Simulation summary

cubic CuAl in Pm-3m, at the lattice parameters of NiAl by PET-OMat-S (machine-learned potential) (remark: without LO-TO splitting) => highest phonon wavenumber at q = 0 (without LO–TO splitting) 301 1/cm
chalcopyrite CuGaS2, input structure in space group I-42d by DFT-PBE (remark: without LO-TO splitting) => highest phonon wavenumber at q = 0 (without LO–TO splitting) 337 1/cm; vs experimental value: highest zone-centre phonon = 372 cm⁻¹ (chalcopyrite, Raman spectroscopy)
wurtzite InSb in P63mc by AM05 (remark: without LO-TO splitting) => highest phonon wavenumber at q = 0 (without LO–TO splitting) 179 1/cm; vs experimental value: InSb (zincblende, F-43m): highest zone-centre phonon = 179.6 cm⁻¹ (300 K, polarized micro-Raman)
trigonal CdZn5S3Te3 in P3m1 by Stillinger-Weber (force field) (remark: without LO-TO splitting) => highest phonon wavenumber at q = 0 (without LO–TO splitting) 437 1/cm
cubic Mo3Ag in Pm-3n by DFT (LDA) (remark: without LO-TO splitting) => highest phonon wavenumber at q = 0 (without LO–TO splitting) 240 1/cm
trigonal LaYO3 in P3m1 by DFT (LDA) (remark: without LO-TO splitting) => highest phonon wavenumber at q = 0 (without LO–TO splitting) 512 1/cm
monoclinic Ag5CuSn2 in Pm by PET-OMat-S (machine-learned potential) (remark: without LO-TO splitting) => highest phonon wavenumber at q = 0 (without LO–TO splitting) 148 1/cm
zinc-blende CdS by rSCAN (remark: without LO-TO splitting) => highest phonon wavenumber at q = 0 (without LO–TO splitting) 229 1/cm; vs experimental value: CdS (F-43m): highest zone-centre phonon = 246 cm⁻¹ (film, 4.1 nm, 100 K, in situ resonant Raman)
rhombohedral IrCo3Si4 in R3, +2% strain along the [0001] axis, no transverse cell relaxation by DFT-r2SCAN (remark: without LO-TO splitting) => highest phonon wavenumber at q = 0 (without LO–TO splitting) 415 1/cm
orthorhombic PdNi in Pmmn by DFT-PBEsol (remark: without LO-TO splitting) => highest phonon wavenumber at q = 0 (without LO–TO splitting) 248 1/cm
Lu2TiAlO6 in I4/m by MACE-MPA-0 (machine-learned potential) (remark: without LO-TO splitting) => highest phonon wavenumber at q = 0 (without LO–TO splitting) 765 1/cm
cubic RuAl in P2_13, at the lattice parameters of RuSi by PET-MAD-S 1.6 (machine-learned potential) (remark: without LO-TO splitting) => highest phonon wavenumber at q = 0 (without LO–TO splitting) 438 1/cm